Computed values

NiPS3 [C2/m, No. 12], cell and ions relaxed in r2SCAN+rVV10 / HISS / calculated band-gap energy 3.6 eV [observed: band gap = 1.6 eV (monoclinic, approximate)]
theta-CuAl2 [I4/mcm] / PBE+D3 / bulk modulus B 112 GPa [observed: bulk modulus = 117 GPa (powder, equation of state fit)]
FeB-type TiSi [Pnma] / r2SCAN+D4 / lattice constant a 6.486 Å / unit-cell parameter b 3.623 Å / length of lattice vector c 4.977 Å [observed: a = 6.55, b = 3.64, c = 4.99 Å (published cell of synthetic TiSi, on the paper's own axes)]
corundum-type V2O3 [R-3c, No. 167] / optB86b-vdW / compressional wave velocity v_p 8.20 km s⁻¹ / transverse sound velocity 4.36 km s⁻¹ / Debye temperature T_D 675 K [observed: longitudinal speed of sound = 7.517 km/s (α-Al2O3 type (trigonal), single crystal, 273 K, Hill average, ultrasonic pulse), transverse speed of sound = 4.058 km/s (α-Al2O3 type (trigonal), single crystal, 273 K, Hill average, ultrasonic pulse), Debye temperature = 621.3 K (α-Al2O3 type (trigonal), single crystal, 273 K, from elastic constants, from Hill average moduli, ultrasonic pulse)]
tetragonal InAgSe2 / RPBE / calculated band-gap energy 0.0 eV [observed: band gap = 1.2 eV]
VDyO4 [I4_1/amd, No. 141], at the r2SCAN geometry / an optimally tuned hybrid (remark: 4f levels left out) / calculated band-gap energy 5.2 eV [observed: optical gap = 3.72 eV (roughly, at an unstated temperature, by diffuse reflectance, on a polycrystal)]
half-Heusler SnIrMn / GGA-PBEsol / spin moment per Mn atom 3.37 μB
delta′-LiAl3 [Pm-3m] / HSE06+D3 / C33 167 GPa / C44 48.9 GPa / C66 48.9 GPa